{"compound": "zirconium monosulfide", "space_group": "P4/nmm, tetragonal", "observed": "volume 19.88 Å³/atom (diffraction)", "method": "PET-OMat-S (machine-learned potential)", "mean atomic volume [A^3/atom]": 18}
{"compound": "c-boron phosphide", "observed": "band gap 2.0 eV (adamantine, 300 K)", "method": "GW (G₀W₀@LDA)", "calculated energy band gap [eV]": 2.0}
{"compound": "ordered W0.25Mo0.75S2", "space_group": "P-6m2, hexagonal", "method": "PET-OMat-S+D3(BJ) (machine-learned potential)", "C44 [GPa]": 13.03, "polycrystalline Poisson's ratio ν (Hill average)": 0.242}
{"compound": "sodium titanium chromium oxide (Na2Ti7Cr2O19)", "space_group": "C2/m, monoclinic", "method": "PBE+U", "mean atomic volume [A^3/atom]": 12}
{"compound": "lithium nitrate", "space_group": "R-3c, rhombohedral", "system": "uniaxial strain ε = +2.25% along [11-20]", "method": "PET-MAD-S 1.6 (machine-learned potential)", "total energy per atom referenced to zero strain [meV atom⁻¹]": 1.376, "uniaxial stress (tension positive) [GPa]": 1.952}
{"compound": "ordered Ge0.25Si0.75", "space_group": "P-4m2, tetragonal", "system": "(001)-plane biaxial strain: -1.5%", "method": "Tersoff (force field)", "lowest optical phonon frequency at Γ (imaginary shown as negative) [cm-1]": 210.9}
{"compound": "ZnGeO2", "space_group": "Cmc2_1, orthorhombic", "system": "same cell size and shape as SnGeO2", "method": "rev-vdW-DF2", "mean nearest-neighbour distance [Å]": 1.920, "mean Zn-site bond distance (CN = 4) [Å]": 2.183}
{"compound": "TlGaS2", "space_group": "P-6m2", "method": "DFT (LDA)", "mean atomic volume [A^3/atom]": 23}
{"compound": "α-NaS", "space_group": "P-62m", "method": "PET-OMat-S (machine-learned potential)", "energy per atom referenced to the P63/mmc structure [meV atom⁻¹]": 8.99}
{"compound": "ordered Cd0.5Zn0.5S0.5Se0.5", "space_group": "P3m1, trigonal", "observed": "Cd0.5Zn0.5S0.5Se0.5 (wurtzite, P63mc): band gap 2.45 eV (film, 300 K, optical transmission)", "method": "HSE06@PBE", "calculated minimum vertical band gap [eV]": 1.552}
{"compound": "fluorite zirconia", "observed": "ZrO2 (monoclinic, P21/c): smallest direct gap 5.3 eV (electron energy loss spectroscopy)", "method": "SCAN", "calculated minimum vertical band gap [eV]": 4.323}
{"compound": "Ta4Co7Cu", "space_group": "C2/m", "method": "DFT (LDA)", "average DOS within approximately ±0.4 eV of the Fermi level [states/eV per atom]": 1.339}
{"compound": "Re3B", "space_group": "Cmcm", "system": "-0.5% uniaxial strain along [100]", "observed": "unstrained Re3B (Cmcm): volume 12.21 Å³/atom (diffraction)", "method": "DFT-PBEsol", "mean atomic volume [A^3/atom]": 12}
{"compound": "GeInSbTe4", "system": "sheet, on the lattice of GeBiSbTe4", "method": "DFT-PBE", "remark": "doubtful", "E_vac − E_VBM [eV]": 5.2}
{"compound": "SbB7N8", "space_group": "Cm, monoclinic", "system": "+1.5% strain along [010], no Poisson relaxation", "method": "PBE+D3(BJ)", "remark": "doubtful: the k-mesh, or the interpolation on it, may be too coarse", "average DOS within approximately ±0.4 eV of the Fermi level [states/eV per atom]": 0.043, "total energy per atom referenced to zero strain [meV atom⁻¹]": 2.639, "uniaxial stress (tension positive) [GPa]": 4.229}
{"compound": "TaNbAl6", "space_group": "C2/m", "system": "at 2 GPa", "method": "rSCAN", "average DOS within approximately ±0.2 eV of the Fermi level [states/eV per atom]": 0.115}
{"compound": "Au-Ag-In compound AuAg2In", "space_group": "Fm-3m, cubic", "system": "external pressure of 12 GPa", "method": "DFT-PBEsol", "average DOS within approximately ±0.2 eV of the Fermi level [states/eV per atom]": 0.256, "average v_F [10⁵ m/s]": 13.80}
{"compound": "ordered Ge0.125Si0.875", "space_group": "R3m, rhombohedral", "system": "(0001)-plane biaxial strain: -4.5%", "method": "DFT (LDA)", "mean atomic volume [A^3/atom]": 19}
{"compound": "gold aluminum lead oxide (Au2AlPbO4)", "space_group": "P-6m2, hexagonal", "system": "(0001)-plane biaxial strain: +3%", "method": "DFT-PBE", "lattice strain perpendicular to the (0001) planes [%]": -1.682}
{"compound": "ordered Cd0.5Zn0.5Se0.5Te0.5", "space_group": "P3m1, trigonal", "system": "(11-20)-plane biaxial strain: +0.75%", "method": "DFT-HSE06", "calculated minimum vertical band gap [eV]": 1.474}
{"compound": "GeSi2", "space_group": "P3m1, trigonal", "method": "rev-vdW-DF2", "calculated energy band gap [eV]": 0.5}
{"compound": "Mn-Cu-In compound MnCu2In", "space_group": "Fm-3m, cubic", "observed": "saturation moment per atom 0.988 μB (Heusler, 0 K)", "method": "PW91", "net magnetization [μB per atom]": 0.9}
{"compound": "calcium copper vanadium fluoride (CaCu2VF8)", "space_group": "I-4, tetragonal", "method": "DFT-r2SCAN", "net magnetization [μB per atom]": 0.1}
{"compound": "Ru-Ir-Ni compound Ru2IrNi", "space_group": "Pmm2, orthorhombic", "system": "uniaxial strain ε = +1% along [100]", "method": "AM05", "calculated energy band gap [eV]": 0.0}